HfTiSi2O8 in C222, -1.5% uniaxial strain along [010]
functional: r²SCAN
mean atomic volume: 10.6 A^3/atom

Ag4AuSn in #5, -2.4% axial strain in the [001] direction
functional: GGA-PBEsol
mean atomic volume: 17.5 A^3/atom

Sr4Cd4SiGe3 in #107
functional: r²SCAN
mean atomic volume: 26.2 A^3/atom

Hg2Zn2S3Se in R3m
functional: Stillinger-Weber (force field)
mean atomic volume: 23.3 A^3/atom

Sc3MgO in #221
functional: MS0
mean atomic volume: 18.2 A^3/atom

ZrMo2C2 in #71
functional: GGA-PBEsol
mean atomic volume: 13.1 A^3/atom

rock-salt PbSe in Fm-3m
functional: optB88-vdW
mean atomic volume: 29.8 A^3/atom
expt.: volume = 28.67 Å³/atom (298 K, diffraction)

HfRuAl2 in #216
functional: vdW-DF3-opt1
mean atomic volume: 15.6 A^3/atom

Pt3Ni2Au in #123, at 5 GPa
functional: GGA-PBEsol
mean atomic volume: 13.6 A^3/atom

La2TaNb3Rh4 in C222
functional: r²SCAN
mean atomic volume: 21.1 A^3/atom

AlB3N4 in P-43m, at 4 GPa
functional: r²SCAN
mean atomic volume: 6.9 A^3/atom

CaTaNO2 in #140
functional: r²SCAN
mean atomic volume: 12.1 A^3/atom

Li5PS in #123, +0.8% axial strain in the [001] direction
functional: vdW-DF-cx
mean atomic volume: 14.3 A^3/atom

CuAlSn2O6 in #146
functional: rigid-ion Morse (force field)
mean atomic volume: 10.4 A^3/atom

Cd2STe in Pmn21, at 2 GPa
functional: HSE
mean atomic volume: 28.9 A^3/atom

MoPt2-type CrNi2
functional: r²SCAN
mean atomic volume: 10.6 A^3/atom